Simulation summary

Compound & Symmetry & Case & Theory & Remark & Computed minimum direct band gap [eV] & lab value \\
\hline
tetradymite-type Sb$_{2}$SeTe$_{2}$ & - & ultrathin sheet, layer count 3 & HSE03 & - & 0.388 & bulk Sb2SeTe2 (R-3m): band gap 0.34 eV (296 K, optical transmission) \\
ordered PbS$_{0.8}$Se$_{0.2}$ & R$\bar{3}$m & - & r2SCAN meta-GGA & - & 0.555 & - \\
MgZnO2 & Cm & - & HSE06@PBE & - & 3.580 & MgZnO2 (alloy, P63mc): band gap 4.5 eV (film) \\
rutile germanium dioxide(100) surface & P4$_{2}$/mnm & d$_{slab}$ = 6.6 Å & PBE0@PBE & - & 4.987 & bulk GeO2 (rutile, P42/mnm): band gap 4.68 eV \\
barium hydride(100) surface & Pnma & d$_{slab}$ = 6.6 Å & HSE06@PBE & - & 3.802 & - \\
Ru2GeSi & P21 & - & HSE06 hybrid DFT & doubtful: the step to a band edge, which was taken from another method's bands, may not hold here & 0.675 & RuSi0.5Ge0.5 (alloy, P213): band gap 0.2 eV (electrical transport) \\
ordered Sn$_{0.5}$Ge$_{0.5}$F$_{2}$ & P2$_{1}$ & - & HSEsol & - & 5.204 & - \\
In2AlSb3 & I-4m2 & (100) surface, 9.1 Å film & HSE06@PBE & - & 1.371 & - \\